DFT (PBE) run on WMoO6 in P4mm finished: ΔHf = -2.03 eV/atom
DFT (PBE) run on GaB5As6 in Cm, Se incorporated on the As sublattice (site 5 of 6), site fraction 1/18 finished: calculated largest gap near EF = 0.233 eV, calculated occupied-unoccupied gap = 0.000 eV
DFT (LDA) run on RuCoAl2(1 1 0) surface in P4/mmm, thickness t = 6.2 Å (remark: doubtful: it includes the strain energy of another functional's geometry) finished: surface energy σ = 2.59 J m⁻²
DFT (r2SCAN) run on inverse perovskite Ba3PbO in Pm-3m finished: mean atomic volume = 33.8 Å³ per atom; vs experiment: volume 32.54 Å³/atom (diffraction)
SevenNet-l3i5 (machine-learned potential) run on WTiN2 in P-3m1 finished: ΔHf = -0.89 eV/atom
optB86b-vdW run on Y4SeSTe4 in Imm2 finished: calculated VBM–CBM gap = 0.62 eV
DFT (LDA) run on BiSb3SeTe5 in Cm, two-dimensional (2D) nanosheet, layer number N = 1 finished: electron affinity = 4.62 eV
DFT (r2SCAN) run on PdNiGeSi in P2_1, Pt incorporated on the Ni sublattice, site fraction 1/8 finished: unit-cell edge length a = 4.611 Å, cell length b = 4.413 Å, c lattice constant = 5.689 Å, average bond length at the dopant site (10 nearest neighbors) = 2.625 Å, relative change in mean atomic volume = 1.764 %